Computed values

We ran PET-MAD-S 1.6 (machine-learned potential) on ScNaF4 (R-3m) and found that its volume is 12.0 Å³/atom. As measured, ScNaF4 (P31) has a volume of 12.50 Å³/atom (293 K, diffraction).